Calculated properties

Q: What does rev-vdW-DF2 give for Ti4SnS10 (space group C2/m)?
A: The atomic volume is 19.9 A^3/atom.

Task: estimate the PET-OMat-S (machine-learned potential) result for CrCo2Ge Heusler alloy.
Answer: atomic volume 11.9 A^3/atom

Task: estimate the DFT (PBEsol) result for orthorhombic AlGa2N3 (space group Cmc21).
Answer: atomic volume 11.1 A^3/atom

Task: estimate the r2SCAN meta-GGA result for vacancy-ordered double perovskite Cs2TeCl6 (space group Fm-3m).
Answer: atomic volume 32.6 A^3/atom
In the lab, it shows a volume of 31.65 Å³/atom (diffraction).

Q: What does GFN1-xTB (tight binding) give for trigonal Ga3SbAs4 (space group P3m1)?
A: The atomic volume is 25.3 A^3/atom.

Q: What does DFT (PBEsol) give for monoclinic Bi2S3 (space group P21/m)?
A: The atomic volume is 28.0 A^3/atom.
Experiment gives Bi2S3 (Pnma) a volume of 25.35 Å³/atom (diffraction).

Task: estimate the DFT (PBEsol) result for tetragonal Nb2Ni2In (space group P4/mbm).
Answer: atomic volume 15.2 A^3/atom

Q: What does PET-OMat-S (machine-learned potential) give for orthorhombic MgHg3Se3Te (space group Amm2)?
A: The atomic volume is 31.4 A^3/atom.

Task: estimate the r2SCAN meta-GGA result for tetragonal ScB4P5 (space group I-4).
Answer: atomic volume 13.8 A^3/atom

Q: What does r2SCAN meta-GGA give for trigonal Li3YBi2 (space group P-3m1)?
A: The atomic volume is 22.6 A^3/atom.

Task: estimate the DFT (PBEsol) result for cubic TiAl7 (space group Fm-3m) ((001) in-plane biaxial strain of +2%).
Answer: atomic volume 16.3 A^3/atom

Task: estimate the SevenNet-0 (machine-learned potential) result for trigonal PdNi6Cu3Sn2 (space group P-3m1).
Answer: atomic volume 12.9 A^3/atom